| formula | symmetry | system | lab value | functional | remark | result |
|---|---|---|---|---|---|---|
| AlBN$_{2}$ | #8 | -1% (001) biaxial strain | - | r2SCAN+rVV10 | - | atomic volume 8.8 Å³ per atom |
| cubic mercury difluoride | - | - | bulk modulus = 94.4 GPa (powder, high-pressure X-ray diffraction) | PBEsol | - | compression modulus 102 GPa |
| indium monophosphide (InP) | - | under 6 GPa pressure | InP (zincblende, F-43m) at ambient pressure: electron mass = 0.078 m_e | LDA | - | CBM effective mass 0.07 m₀ |
| TaN | I41md | - | - | PET-OMAD-S (machine-learned potential) | without LO-TO splitting | highest Γ-point phonon frequency 545 cm-1 |